Task: estimate the r2SCAN meta-GGA result for a neutral Ga vacancy in Ga2AlSb3 (Cm) (36-atom cell).
Answer: calculated widest gap near the Fermi level 0.619 eV and calculated gap between filled and empty levels 0.000 eV

Q: What does DFT (PBEsol) give for a manganese-on-zinc substitution (site 2 of 2) in MgZn₂O₃ (P3̄m1) (1 out of 16)?
A: The calculated widest gap near the Fermi level is 0.902 eV and the calculated gap between filled and empty levels is 0.000 eV.
As measured, MgZn2O3 (alloy, P63mc) has a band gap of 3.99 eV (film, optical transmission).

Q: What does HSE06 hybrid DFT give for tin(II) oxide (Pca2₁)?
A: The calculated widest gap near the Fermi level is 2.261 eV and the calculated gap between filled and empty levels is 2.261 eV.
Experiment gives SnO (P4/nmm) a band gap of 0.7 eV (indirect, approximate).

Task: estimate the r2SCAN meta-GGA result for Lu4Zr3O12 (P-1).
Answer: calculated widest gap near the Fermi level 4.590 eV and calculated gap between filled and empty levels 4.590 eV

Q: What does r2SCAN meta-GGA give for Br substituting for Se (site 3 of 4) in Li2ZnGeSe4 (Pc) (1 in 16)?
A: The calculated widest gap near the Fermi level is 1.040 eV and the calculated gap between filled and empty levels is 0.695 eV.
Experiment gives undoped Li2ZnGeSe4 (Pc) a band gap of 2.5 eV (powder, diffuse reflectance).

Task: estimate the DD-RSH-CAM result for a neutral vacancy on the cesium sublattice in CsRbK₂Cl₄ (P2/m) (32 atoms per supercell) (remark: doubtful: the k-mesh, or the interpolation on it, may be too coarse).
Answer: calculated widest gap near the Fermi level 6.978 eV and calculated gap between filled and empty levels 1.036 eV

Q: What does B3LYP give for a copper-on-cobalt substitution in Co₄B₆O₁₃ (I4̄3m) (1 out of 8) (remark: not the ground state)?
A: The calculated widest gap near the Fermi level is 2.523 eV, the calculated gap between filled and empty levels is 1.818 eV, the net spin moment of the cell is 22 μB and the largest spin moment on one atom is 2.604 μB.

Task: estimate the DFT (PBEsol) result for Mg2ZrTiN4 (P2/m).
Answer: calculated widest gap near the Fermi level 0.546 eV and calculated gap between filled and empty levels 0.546 eV

Task: estimate the MS2 result for a neutral vacancy on the oxygen sublattice (site 4 of 4) in body-centered tetragonal niobium(IV) oxide (I4₁/a) (48 atoms per supercell).
Answer: calculated widest gap near the Fermi level 0.454 eV and calculated gap between filled and empty levels 0.454 eV
In experiments on undoped NbO2 (I41/a), the band gap is 0.88 eV.

Task: estimate the GW (G₀W₀@r2SCAN) result for CaPdF₄ (I4/mcm) (remark: doubtful).
Answer: calculated widest gap near the Fermi level 4.733 eV

Task: estimate the HSE06 hybrid DFT result for LiBrF₄ (I4̄).
Answer: calculated widest gap near the Fermi level 5.403 eV and calculated gap between filled and empty levels 5.403 eV

Task: estimate the DD-r2SCANH result for Sc₆WO₁₂ (R3̄).
Answer: calculated widest gap near the Fermi level 5.095 eV and calculated gap between filled and empty levels 5.095 eV